- YbPt3 (space group Pm-3m), (111) surface, 7.0 Å film: HSE06 hybrid DFT calculated E_gap 0.00 eV
- AlF2H4Lu (space group I4/mmm): r2SCAN meta-GGA calculated E_gap 3.06 eV
- stannite Cu2HgSiTe4 (space group I-42m), (100) surface, 6.1 Å film: HSE06 hybrid DFT calculated E_gap 1.27 eV
- cesium gold selenide CsAuSe3 (space group C2/c), (001) slab, 3.5 Å thick film: DFT (PBEsol) calculated E_gap 1.80 eV
- SrNiSiN (space group P4/nmm), (100) surface, 5.6 Å film: v2-sregTM calculated E_gap 0.00 eV
- lanthanum ruthenium antimonide LaRu2Sb2, thin film exposing the (101) face, ~8 Å thick, indexed on the ordered crystal's axes, outermost Sb replaced by P: HSE06 hybrid DFT calculated E_gap 0.00 eV
- Ba-Cu-Al compound BaCu2Al (space group P63/mmc), (10-10) slab, 7.4 Å thick film: HSE06 hybrid DFT calculated E_gap 0.00 eV
- Ag2TeI4 (space group I4/m): r2SCAN meta-GGA calculated E_gap 1.76 eV
- tin(IV) oxide (SnO2) (space group P-3m1): PBEsol+D3 calculated E_gap 1.94 eV [expt.: SnO2 (rutile, P42/mnm): band gap = 3.8 eV (powder, UV-vis-NIR diffuse reflectance)]
- Ge5Nb2SiTi (space group C2): r2SCAN+SOC calculated E_gap 0.00 eV
- LuSeO3Cl (space group Pnma): HISS calculated E_gap 6.88 eV
- beryllium cadmium zinc telluride BeCdZnTe3 (space group P3m1), (11-20) slab, 4.3 Å thick film: HSE12 calculated E_gap 3.52 eV
- indium aluminum arsenide In3AlAs4 (space group P3m1), (11-20) slab, 8.4 Å thick film: HISS calculated E_gap 2.18 eV
- BGa2N2P (space group Imm2): r2SCAN+rVV10 calculated E_gap 1.59 eV
- F3HMgRb2 (100) surface (space group Immm), 6.1 Å thick film: HSE06 hybrid DFT calculated E_gap 4.55 eV
- Ag3S3Te (001) surface (space group P21/m), 8.1 Å thick film: HSEsol calculated E_gap 0.00 eV
- barium nickel oxide BaNiO2 (space group P3121): DFT (PBEsol) calculated E_gap 0.00 eV
- Nb-Ni compound NbNi2 (space group Cmcm), (110) slab, 7.7 Å thick film: HSE06 hybrid DFT calculated E_gap 0.00 eV
- magnesium gold germanide Mg4Au3Ge (space group C2/m): r2SCAN meta-GGA calculated E_gap 0.00 eV
- MgY2HfO6 (space group P21/c), (010) surface, 5.7 Å film: HISS calculated E_gap 5.13 eV
- Ta-Nb-W compound Ta3Nb2W5 (space group P2/m), (110) slab, 7.1 Å thick film: r2SCAN+SOC calculated E_gap 0.00 eV
- Bi3S4SbSc8 (space group Fmm2): vdW-DF3-opt2 calculated E_gap 0.00 eV
- K2SnSeTe (space group P21/m): GW (G₀W₀@PBEsol) calculated E_gap 1.63 eV
- gray arsenic (space group R-3m), two-dimensional crystal, 3L: HSE06+D3(BJ) calculated E_gap 0.00 eV [expt.: bulk As (grey amorphous): band gap = 1.2 eV (300 K)]